DFT results

Calculations on cubic manganese germanide (Mn3Ge) (space group Pm-3m, cubic) (spin-parallel state) with GGA-PBEsol yield a volume of 12 Å³/atom.

With PET-OMat-S (machine-learned potential), we obtain for orthorhombic W-Cu compound WCu (space group Pmma, orthorhombic) a volume of 14 Å³/atom.

With HSE, we obtain for theta-Al2Cu (+1.2% biaxial strain parallel to (100)) a volume of 15 Å³/atom. Experimentally, unstrained Al2Cu (I4/mcm) has a volume of 14.96 Å³/atom (diffraction).

Calculations on monoclinic Ru-Cu-Al compound RuCuAl4 (space group C2/m, monoclinic) with LDA yield a volume of 14 Å³/atom.

Calculations on rhombohedral NiB2SiO6 (space group R-3, rhombohedral) with GGA-PBEsol yield a volume of 8 Å³/atom.

With LDA, we obtain for NbRh4Al5 (space group P4/mmm) a volume of 14 Å³/atom.

Calculations on pentlandite-type Co9Se8 with SevenNet-l3i5 (machine-learned potential) yield a volume of 16 Å³/atom.

Calculations on orthorhombic Pt-Rh-Al compound PtRh3Al (space group Imm2, orthorhombic) with SevenNet-l3i5 (machine-learned potential) (remark: doubtful: it relaxed to a cell whose proportions differ from the given one's by over 8%) yield a volume of 15 Å³/atom.

Calculations on La2Mn2CSi2 (space group C2/m) with PET-OMat-S (machine-learned potential) yield a volume of 18 Å³/atom.

Calculations on orthorhombic K3SbO4 (space group Imm2, orthorhombic) with SevenNet-l3i5+D3(BJ) (machine-learned potential) yield a volume of 22 Å³/atom.

Calculations on LaAuCu2 (space group Amm2) with SevenNet-l3i5 (machine-learned potential) yield a volume of 19 Å³/atom.

With r²SCAN, we obtain for KScIn2Br6 (space group R3) (R3 order with 80% unlike pairs) a volume of 36 Å³/atom.

Calculations on hexagonal Ir-Ni compound IrNi5 (space group P-62m, hexagonal) (pressurized to 4 GPa) with r²SCAN yield a volume of 11 Å³/atom.

With r2SCAN+rVV10, we obtain for NiNb2Se6 (space group C2/m) a volume of 22 Å³/atom.

Calculations on tetragonal ordered PbS0.25Se0.25Te0.5 (space group P4/mmm, tetragonal) with r²SCAN yield a volume of 32 Å³/atom.

Calculations on Hf4Zn2Cd5 (space group P2/m) with HSE yield a volume of 20 Å³/atom.